Computed values

Task: estimate the PBEsol result for Zr2Ta2C3As in P63/mmc, hexagonal.
Answer: average volume per atom 13.3 Å³ per atom

Task: estimate the r²SCAN+rVV10 result for BiCuS2 in Pnma.
Answer: average volume per atom 21.6 Å³ per atom
In experiments on it, the volume is 21.85 Å³/atom (diffraction).

Task: estimate the r2SCAN result for Cs3Na2Ti8O18 in C2/m, monoclinic.
Answer: average volume per atom 14.9 Å³ per atom

Q: What does r²SCAN+rVV10 give for Hf3SnS8 in P-3m1, trigonal?
A: The average volume per atom is 22.7 Å³ per atom.

Q: What does HSE06 give for Ca6La14Sn7GeO42 in R3?
A: The average volume per atom is 14.5 Å³ per atom.

Task: estimate the r2SCAN result for B2 ScCu in Pm-3m, cubic.
Answer: average volume per atom 16.9 Å³ per atom
In the lab, it shows a volume of 17.26 Å³/atom (diffraction).

Task: estimate the r²SCAN+rVV10 result for VSb2I2 in P-3m1, trigonal.
Answer: average volume per atom 33.9 Å³ per atom

Q: What does r²SCAN+U give for Sr12Fe7WO28 in P4mm, tetragonal?
A: The average volume per atom is 12.8 Å³ per atom.

Task: estimate the r2SCAN result for Na4CaPbIn2SeS7 in Pm, monoclinic.
Answer: average volume per atom 22.2 Å³ per atom

Task: estimate the r²SCAN+U result for CsFe4Al7O17 in P63/mmc, hexagonal.
Answer: average volume per atom 11.6 Å³ per atom

Task: estimate the r2SCAN result for ZrAs2O7 in P21/c.
Answer: average volume per atom 15.9 Å³ per atom

Q: What does r²SCAN+rVV10 give for InGa2Sb2As in Cmc21, orthorhombic?
A: The average volume per atom is 28.2 Å³ per atom.

Q: What does r2SCAN give for Ta2NbSnC2 in P63/mmc?
A: The average volume per atom is 14.1 Å³ per atom.

Task: estimate the r2SCAN result for LiB3N in P21/c, monoclinic.
Answer: average volume per atom 8.1 Å³ per atom

Q: What does r2SCAN give for Pr3SmPd2Sn2O14 in Pmm2, orthorhombic?
A: The average volume per atom is 13.2 Å³ per atom.

Task: estimate the rev-vdW-DF2 result for In2Ti3O7 in P21/m.
Answer: average volume per atom 14.3 Å³ per atom